Calculations on Cd2SeSO8 [No. 38] (under biaxial strain of +1.6% in the (001) plane, other dimensions fixed) with GLLB-SC yield a me* of 0.48 m_e.
Calculations on AlB3N2As2 [No. 44] with PBE+D3(BJ) yield a formation energy of 0.02 eV per atom.
With RPBE, we obtain for MnCoTe2 (manganese cobalt telluride) [No. 164] a computed energy gap of 0.00 eV.
Calculations on Ge2Sb2Se5 [Cm] with GGA-PBEsol yield an average volume per atom of 25.2 Å^3/atom.
Calculations on calcite lutetium borate ((0001) biaxial strain, ε = +1%) with CHGNet 0.3.0 (machine-learned potential) yield an average volume per atom of 11.4 Å^3/atom. As measured, unstrained LuBO3 (R-3c) has a volume of 11.31 Å³/atom (diffraction).
With GGA-PBE, we obtain for ZrC [Fm-3m] (on the lattice of ZrN) a Poisson's ratio (Voigt–Reuss–Hill average) of 0.229, a vL (polycrystal) of 8.833 km/s, a transverse acoustic velocity vT in polycrystalline form of 5.236 km/s and an elastic-constant Debye temperature TD of 749.8 K. Measurements on unstrained ZrC (Fm-3m) find a Poisson's ratio of 0.2, a longitudinal speed of sound of 8.24 km/s (298 K) and a Debye temperature of 700 K (from elastic constants, per gram-atom basis, average or preferred value).
Calculations on InAlGe [P63/mmc] with GGA-PBE (remark: doubtful: it relaxed to a cell whose proportions differ from the given one's by over 8%) yield an average volume per atom of 24.3 Å^3/atom.
With GGA-PBE, we obtain for ordered Si0.5Ge0.5 [No. 51] ((100) biaxial strain, ε = -1%) (remark: without LO-TO splitting) a top zone-centre optical mode of 471 cm⁻¹. As measured, Si0.5Ge0.5 (diamond-type random alloy, Fd-3m) has a highest zone-centre phonon of 490 cm⁻¹ (film, 300 K, Raman scattering).
With r2SCAN meta-GGA, we obtain for YSc2BN4 [No. 139] an average volume per atom of 11.6 Å^3/atom.
With LAK, we obtain for ordered W0.5Mo0.5N [No. 25] (+1.5% strain along [100], no Poisson relaxation) a computed energy gap of 0.00 eV.
With GGA-PBE, we obtain for ordered Hf2In0.5Al0.5C [No. 187] a N(E) within ~0.2 eV of EF of 0.272 states/eV per atom.
Calculations on a sheet of Pt3GeSe4 with GGA-PBE (remark: doubtful) yield an electron affinity (EA) of 5.25 eV.
With MACE-MPA-0 (machine-learned potential), we obtain for w-indium(III) nitride an average volume per atom of 16.2 Å^3/atom. In the lab, it shows a volume of 15.39 Å³/atom (diffraction).
Calculations on zirconium oxide [No. 137] with GGA-PBEsol yield a low-frequency dielectric constant of 50.0. In experiments on it, the static permittivity is 26 (tetragonal, ceramic, 298 K, at 100 kHz).
Calculations on Nb2VCN2 [P-3m1] with GGA-PBEsol yield a N(E) within ~0.2 eV of EF of 0.628 states/eV per atom, a largest local spin magnetic moment μ_spin of 0.003 μB and a near-EF spin polarization of 23.42 %.
Calculations on a two-dimensional structure of ordered CdCl0.5Br1.5 with GGA-PBEsol yield a VBM depth below vacuum of 7.22 eV.
Calculations on ordered W0.5Mo0.5Pt [No. 6] (uniaxially strained by +1.5% along [001]) with r2SCAN meta-GGA yield a maximum first-shell W–neighbour separation r_max of 2.932 Å and a mean lateral strain ε_lat of -0.457 %.
With MACE-MPA-0 (machine-learned potential), we obtain for Ge7Si [P3m1] an average volume per atom of 23.0 Å^3/atom.
Calculations on Li2ZrMoO6 (lithium zirconium molybdenum oxide) [No. 146] with MACE-MPA-0 (machine-learned potential) (remark: without LO-TO splitting) yield a top zone-centre optical mode of 855 cm⁻¹.
Calculations on HfSiO4 [I41md] with optB88-vdW yield a computed energy gap of 3.24 eV. In the lab, HfSiO4 (amorphous) shows a band gap of 6.0 eV.
With rev-vdW-DF2, we obtain for HfSiP2I2 [No. 6] (under an applied pressure of 0.5 GPa) a N(E) within ~0.2 eV of EF of 0.282 states/eV per atom.
Calculations on BiSbTe2 [No. 156] ((0001) biaxial strain, ε = -1.2%) with SevenNet-l3i5+D3(BJ) (machine-learned potential) yield an average volume per atom of 32.2 Å^3/atom.
Calculations on intermetallic Au2CuSn3 [No. 8] ((010) biaxial strain, ε = -1%) with GGA-PBEsol (remark: doubtful) yield a N(E) within ~0.4 eV of EF of 0.369 states/eV per atom.
With GGA-PBEsol, we obtain for YAlN2 [P3m1] a ρ of 4.267 g cm⁻³, a mean distance to the closest neighbouring atom of 1.998 Å, a lattice parameter a of 3.442 Å, a c-axis length of 10.91 Å and an avg. NN distance at the Y site (4 neighbors) of 2.192 Å.
With HSE06@PBE, we obtain for cubic silver tantalate a computed minimum direct energy gap of 4.189 eV.
Calculations on ordered Ga0.5Al0.5As0.5Sb0.5 [No. 160] (uniaxially strained by +1.5% along [0001]) with GGA-PBEsol yield a lattice parameter a of 4.160 Å, a c-axis length of 20.81 Å, a ρ of 4.686 g cm⁻³, a mean distance to the closest neighbouring atom of 2.525 Å, a shortest As–neighbor distance in the first coordination shell of 2.490 Å and a maximum first-shell As–neighbour separation r_max of 2.522 Å.
Calculations on 2H-zinc(II) selenide with revPBE yield an average volume per atom of 24.1 Å^3/atom. In the lab, it shows a volume of 22.39 Å³/atom (diffraction).
With LAK, we obtain for ordered Hg0.2Zn0.8S0.6Se0.4 [No. 160] (remark: doubtful: it includes the strain energy of another functional's geometry) a formation energy of -0.79 eV per atom.
With RPBE, we obtain for titania [No. 154] a computed minimum direct energy gap of 3.372 eV. Experiment gives TiO2 (anatase, I41/amd) a smallest direct gap of 3.5 eV.
With GGA-PBE, we obtain for TaNbB2 [Amm2] (+2% uniaxial strain along [100]) an average volume per atom of 11.6 Å^3/atom.
Calculations on Ni2Al [P-3m1] with GGA-PBE yield a computed energy gap of 0.00 eV.
With GGA-PBE, we obtain for TlTe [I4/mcm] (-2% biaxial strain in the (100) plane) a c-axis length of 6.076 Å, a ρ of 8.194 g cm⁻³, a mean distance to the closest neighbouring atom of 3.273 Å, a shortest Tl–neighbor distance in the first coordination shell of 3.481 Å, a maximum first-shell Tl–neighbour separation r_max of 3.916 Å and an out-of-plane strain normal to (100) of 2.360 %. In experiments on unstrained TlTe (body-centred tetragonal, I4/mcm), a = 12.95, c = 6.175 Å. In experiments on unstrained TlTe (tetragonal, I4/mcm), the density is 8.42 g/cm³.